DFT results

## HfRh₂Cu [P4/mmm, tetragonal]
r²SCAN results
e-ph resistivity at 300 K (I ∥ ab): 19.27 micro-ohm cm
c-axis electron-phonon resistivity at 300 K: 28.34 micro-ohm cm
λ: 0.331
electron mean free path λ (300 K): 6.977 nm

## ordered Y₃Zn₂Al₀.₅Ga₀.₅ [C2/m, monoclinic]
SOGGA11 results
formation enthalpy: -0.46 eV atom⁻¹

## ordered InPSTe₂.₅Se₀.₅ [P1, triclinic]
r²SCAN results
mean nearest-neighbour (NN) separation for tellurium: 2.479 Å

## ScAl3 [R-3m]
r²SCAN results
C33: 202.6 GPa
C44: 79.56 GPa
isotropic Poisson ratio (VRH): 0.167
polycrystalline longitudinal elastic wave velocity v_l: 8.135 km/s
speed of sound (shear waves, polycrystal): 5.142 km/s
elastic-constant Debye temperature T_D: 654.5 K
measured: ScAl3 (Pm-3m): Poisson's ratio 0.201

## ZnZrF₆ [R-3, rhombohedral]
r2SCAN+D3(BJ) results
V/N: 13.9 Å^3/atom

## BaPbIn₂N₂ [Imma, orthorhombic]
HSE results
V/N: 22.4 Å^3/atom

## TaOsP [P-62m, hexagonal]
HSEsol results
electronic DOS in a window of about ±0.2 eV centered on the Fermi energy: 0.559 states/eV per atom

## B₂AsN [P-4m2, tetragonal], at 2 GPa
LDA results
remark: without LO-TO splitting
maximum zone-center phonon frequency (no LO-TO splitting): 856 1/cm

## AuCu₂PSe₄ [I-42m, tetragonal], fixed AgCu₂PSe₄ cell
r²SCAN results
remark: without LO-TO splitting
maximum zone-center phonon frequency (no LO-TO splitting): 348 1/cm

## Ag2Al7 [P-31m]
GGA-PBEsol results
remark: without LO-TO splitting
maximum zone-center phonon frequency (no LO-TO splitting): 310 1/cm

## beta-MgAgSb
r2SCAN+rVV10 results
electronic DOS in a window of about ±0.2 eV centered on the Fermi energy: 0.108 states/eV per atom

## V₂Ni₃ [I4/mmm, tetragonal]
BEEF-vdW results
C33: 283.9 GPa
C44: 116.6 GPa
isotropic Poisson ratio (VRH): 0.337
polycrystalline longitudinal elastic wave velocity v_l: 6.089 km/s
speed of sound (shear waves, polycrystal): 3.017 km/s
elastic-constant Debye temperature T_D: 443.1 K